Simulation summary

Crystal & Space group & System & observed & Method & Remark & Magnetic moment [μB per atom] \\
\hline
trigonal CsScMnBr$_{6}$ & P312, #149 & (11$\bar{2}$0) slab, t$_{film}$ = 6.8 Å & - & r2SCAN+rVV10 & - & 0.6 \\
trigonal UCu$_{2}$As$_{2}$ & P$\bar{3}$m1, #164 & (11$\bar{2}$0) slab, t$_{film}$ = 6.0 Å & - & rVV10 & - & 0.4 \\
monoclinic WCo$_{5}$ & Pm, #6 & - & - & r2SCAN & - & 1.2 \\
TbPd2Sn & - & (110) film, about 10 Å thick, with Pb for the outermost Sn & - & r2SCAN & doubtful: the cell isn't fully relaxed & 1.5 \\
hexagonal MgFe$_{2}$ & P6$_{3}$/mmc, #194 & (10$\bar{1}$0) slab, t$_{film}$ = 12.4 Å & - & r2SCAN & - & 1.7 \\
hexagonal Fe$_{6}$SiGe$_{2}$ & P$\bar{6}$2m, #189 & (10$\bar{1}$0) slab, t$_{film}$ = 16.7 Å & - & PBEsol & - & 1.4 \\
Ag2FeSnSe4 & Pmn21 & - & - & TM & not the ground state & 0.5 \\
AgMnSe2 & P-3m1 & (11-20) surface, 7.5 Å film & - & r2SCAN & - & 1.0 \\
rhombohedral MnFeNi$_{2}$ & R3m, #160 & (11$\bar{2}$0) slab, t$_{film}$ = 4.9 Å & - & HSE06 & doubtful: the result may owe much to the strain of another method's geometry & 2.2 \\
hexagonal SmAgPb & P6$_{3}$mc, #186 & - & - & PBEsol & - & 1.9 \\
tetragonal FeAuZn & P4/nmm, #129 & (101) slab, t$_{film}$ = 11.3 Å & - & PBEsol & - & 0.8 \\
wolframite-type iron(II) molybdate(001) surface & P2/c, monoclinic & t$_{film}$ = 9.8 Å & - & PBEsol & - & 0.7 \\
monoclinic Fe$_{2}$Pd$_{8}$Ag & C2/m, #12 & (100) slab, t$_{film}$ = 6.6 Å & - & HSE12 & - & 0.9 \\
CeIrGe3 & I4mm & - & - & PBEsol+SOC & - & 0.1 \\
cubic TiMnRuSn & F$\bar{4}$3m, #216 & (110) slab, t$_{film}$ = 4.3 Å & - & LDA & - & 0.6 \\
rhombohedral NaDySe$_{2}$ & R$\bar{3}$m, #166 & - & - & r2SCAN & - & 1.2 \\
orthorhombic Ti$_{4}$Fe$_{2}$As$_{3}$ & Amm2, #38 & - & - & HSE06 & - & 0.6 \\
Ir$_{2}$Co & - & slab model of the (110) surface, approximately 9 Å thick, {100} in cubic notation, with rhodium replacing the outermost cobalt & - & HSE06 & - & 0.3 \\
tetragonal Fe$_{3}$S & I$\bar{4}$, #82 & - & - & GAM & - & 1.8 \\
orthorhombic TlMnCl$_{3}$ & Pnma, #62 & - & - & r2SCAN+rVV10 & - & 1.0 \\
cubic Gd$_{3}$ScCu$_{16}$Ga$_{4}$ & P$\bar{4}$3m, #215 & - & - & PBEsol & - & 0.9 \\
beta-USi$_{2}$ & P6/mmm, #191 & (11$\bar{2}$0) slab, t$_{film}$ = 8.0 Å & - & r2SCAN & - & 0.8 \\
IrCoCuAl & F-43m & (110) surface, 4.1 Å film & - & vdW-DF & - & 0.4 \\
monoclinic MnPd$_{2}$Al$_{4}$ & C2/m, #12 & - & - & r2SCAN+SOC & - & 0.5 \\
LaVN2 & P3121 & (10-10) surface, 11.2 Å film & - & PBEsol & - & 0.2 \\
CoAs2O6 & P-31m & (11-20) surface, 4.8 Å film & - & HISS & not the ground state & 0.3 \\
WRh$_{2}$Co & - & slab model of the (100) surface, approximately 8 Å in thickness, {0001}-oriented in the parent hexagonal frame, iridium in place of the outermost cobalt & - & LDA & - & 0.1 \\
monoclinic Ru$_{2}$Ir$_{3}$Co$_{2}$ & C2/m, #12 & (100) slab, t$_{film}$ = 4.3 Å & - & PBEsol & - & 0.6 \\
BaIrPdO6 & P312 & (11-20) surface, 10.5 Å film & - & HSE12s & - & 0.0 \\
trigonal EuCd$_{2}$Sb$_{2}$ & P$\bar{3}$m1, #164 & - & saturation moment per atom 1.39 μB (trigonal layered, CaAl2Si2 type, single crystal, 1.8 K, SQUID magnetization) & PBEsol & - & 1.4 \\
tetragonal KPrTe$_{4}$ & P4/nbm, #125 & - & - & r2SCAN & - & 0.3 \\
PtB & - & (100) film, about 8 Å thick, with Co for the outermost Pt & - & HSE12 & - & 0.5 \\